Computed values

At the HSE06 level, Zn2AsI (I-42d) shows a theoretical bandgap energy of 2.3 eV.
According to r2SCAN, Re2Mg5N8 (Pm) has a shear modulus μ of 48 GPa and a Young's modulus (Y) of 123 GPa.
At the r2SCAN level, the (001) surface of RaNb2O3 (I4/mmm) shows a surface energy γ of 0.4 J/m2.
At the HSE06 level, zincospiroffite (Zn2Te3O8) shows a theoretical lowest direct bandgap of 4.78 eV.
According to r2SCAN+rVV10, Zr3Y6N8F2 (R-3m) has a theoretical bandgap energy of 0.0 eV.
At the r2SCAN level, the (001) GaNi2Si2 surface (I4/mmm) (spin-unpolarized) shows a surface energy γ of 0.7 J/m2.
According to r2SCAN+rVV10, the (010) Y2Ge3Cl surface (Cmcm) has a surface energy γ of 0.4 J/m2.
At the r2SCAN+rVV10 level, the (10-2) PmTl3Cl6 surface (P2_1/c) shows a surface energy γ of 0.2 J/m2.
According to r2SCAN, La2SnO (P4/nmm) has a mass per unit volume of 6.42 g/cc, a formation energy with respect to competing phases of -6 meV atom⁻¹, a crystal binding energy relative to isolated atoms of 5.57 eV atom⁻¹ and a D(EF) of 0.28 per eV per atom.
At the an optimally tuned hybrid (PBE-based) level, SnAu2SrS4 (C222_1) shows a tuned short-range Hartree–Fock exchange fraction of 27.4 % and a position variance ⟨r²⟩ − ⟨r⟩² of the tuning Wannier function of 2.25 Å².
According to r2SCAN+U+rVV10, AlNi2NaO6 (P1) has a formation energy per atom of -1.6 eV atom⁻¹.
According to HSE06, HfPdBa2O5 (P4/mmm) has an average volume per atom of 15 Å^3/atom.
At the an optimally tuned hybrid with spin-orbit coupling level, In8ZnMg3S16 (Pm) shows a theoretical bandgap energy of 2.4 eV.
According to r2SCAN+U+rVV10, nickel dinitrate (Ni(NO3)2) (R-3) has a mass per unit volume of 2.89 g/cc and a formation energy with respect to competing phases of 113 meV atom⁻¹.
According to r2SCAN+rVV10, ZnSc4Sb5 (I4/m) has a shear modulus μ of 28 GPa and a Young's modulus (Y) of 73 GPa.
At the r2SCAN level, CuPt8Cr2Mg (P4/mmm) shows a magnetic moment per atom of 0.0 μB/atom.
At the r2SCAN level, VTi4C4N (I4/m) shows a formation energy per atom of -1.1 eV atom⁻¹.
According to r2SCANh, Mg4Ba3Ge4 (Immm) has a magnetic moment per atom of 0.0 μB/atom.
According to r2SCAN, NaGe2N3 (Cmc2_1) has a shear modulus μ of 86 GPa and a Young's modulus (Y) of 216 GPa.
At the r2SCAN level, an interstitial hydrogen atom in Al8Re9Si10 (I4mm) shows a binding energy of a single interstitial H atom of -1.70 eV, a relaxation volume of one H interstitial of 3.5 Å^3 and a change in total magnetic moment of the cell on adding one H atom of 0.00 μB.
At the r2SCAN0 level, neodymium orthotantalate (NdTaO4) (C2/c) shows a formation energy per atom of -3.6 eV atom⁻¹.
At the r2SCAN level, a neutral Cu vacancy in MgCuSn2SiAs5 (P1) (Cu-rich) shows an energy of formation of 0.8 eV.
According to r2SCAN, Mo3ZnMgO8 (P6_3mc) has an average volume per atom of 11 Å^3/atom.
At the DD-RSH-CAM level, beryllium diphosphate (Be2P2O7) (Pnma) shows a theoretical bandgap energy of 11.4 eV.
At the r2SCAN+rVV10 level, Ga7As3O18 (P-1) shows a formation energy per atom of -1.8 eV atom⁻¹.
According to r2SCAN+rVV10, the (11-1) surface of Zn2SbN3 (C2/m) has a surface energy γ of 1.4 J/m2.
At the r2SCAN level, Ce2AsO2 (Pnma) (remark: the magnetic order is undecided) shows a maximum local moment m_max of 0.69 μB, a Js of 0.13 T, a Fermi-level spin polarization magnitude of 100 % and an E(lowest non-FM order) − E(FM) of 3 meV per magnetic atom.
According to r2SCAN+U, Fe2Si2O7 (C2/m) (element: O) has a formation energy of a surface O vacancy of 1.70 eV.
At the r2SCAN level, double perovskite RhZnLa2O6 shows an average volume per atom of 12 Å^3/atom. When RhZnLa2O6 (P21/c) is measured, the volume is 12.50 Å³/atom (diffraction).
At the r2SCAN level, Ti2BN (P6_3/mmc) shows a formation energy per atom of -1.4 eV atom⁻¹.
At the r2SCAN+rVV10 level, Ge17Se2 (P-3m1) shows a mass per unit volume of 5.29 g/cc, a formation energy with respect to competing phases of 26 meV atom⁻¹ and a crystal binding energy relative to isolated atoms of 3.94 eV atom⁻¹.
According to HSE06+D3, TiNdO2N (P2_12_12_1) (remark: 4f levels left out) has a theoretical bandgap energy of 2.8 eV.